Calculated properties

compound & symmetry & system & expt. & method & remark & electronic permittivity \\
\hline
MnWO4 & P2/c & - & electronic permittivity 5.48 (monoclinic wolframite-type, single crystal, along b, 10 K, polarized infrared reflectivity) & DFT-PBEsol & - & 9.74 \\
wurtzite CdSe & #186 & at the r2SCAN+rVV10 geometry & electronic permittivity 6.2 & r2SCAN+rVV10 with independent particles and G0W0's gap & - & 5.87 \\
NbSbO4 & #33 & - & - & DFT (r2SCAN) & - & 5.63 \\
monoclinic SmNbO4 & - & - & - & HSE06+D3 & - & 4.26 \\
parascandolaite (KMgF3) & - & at the r2SCAN+rVV10 geometry & electronic permittivity 1.85 (single crystal, infrared reflectivity at room temperature) & DFT (r2SCAN) & - & 2.03 \\
rock-salt AgCl & Fm-3m & on the r2SCAN structure & electronic permittivity 4 (NaCl type, infrared reflectivity oscillator fit) & hybrid DFT (HSE06) & on the structure from r²SCAN & 4.18 \\
wurtzite AlN & P63mc & - & electronic permittivity 4.6 & DFT (r2SCAN) & - & 4.20 \\
Bi2ZnB2O7 & #32 & - & - & r2SCAN0 & - & 3.89 \\
monoclinic La2Ti2O7 & - & - & - & DFT-PBEsol & - & 5.73 \\
MgO & Fm-3m & on the r2SCAN structure & electronic permittivity 2.95 (rocksalt, single crystal, 295 K, infrared reflectance) & hybrid DFT (HSE06) & on the structure from r²SCAN & 2.97 \\
LiMgVO4 & Cmcm & - & - & DFT (r2SCAN) & - & 3.38 \\
GaSb & - & - & electronic permittivity 14.4 (cubic) & DFT (r2SCAN) & - & 15.6 \\